| compound | space group | theory | magnetic moment [μB per atom] | experimental value |
|---|---|---|---|---|
| rock-salt iron monohydride | - | r²SCAN | 1.27 | FeH (ε' (double hcp), P63/mmc): saturation moment per atom = 1.1 μB (0 K, approximate, x about 1) |
| cubic Ni₈VS₈ | Fm3̄m | r²SCAN | 0.01 | - |
| monoclinic K₂AgCoF₆ | C2/m | r2SCAN+U | 0.00 | - |
| orthorhombic EuRe₂B₆ | Cmmm | GGA-PBE | 0.00 | - |
| rhombohedral Ra₂LaBiO₆ | R3̄ | GGA-PBEsol | 0.00 | - |
| tetragonal YPdPt₂ | P4/mmm | r²SCAN | 0.00 | - |
| monoclinic Hg₂AsCl₂ | C2/m | r2SCAN+rVV10 | 0.00 | - |
| Fe5AsS4 | P4/n | r2SCAN+rVV10 | 0.00 | - |
| tetragonal TlIn(CN₂)₂ | I4̄2d | r2SCAN+rVV10 | 0.00 | - |
| tetragonal Li₂SrAs₂ | I4/mmm | r²SCAN | 0.00 | - |
| FeNi | R-3m | r²SCAN | 1.76 | FeNi (alloy, Fm-3m): saturation moment per atom = 1.64 μB (magnetic induction) |
| orthorhombic Cs₃(NO₂)₂(N₃) | Imm2 | HSE | 0.00 | - |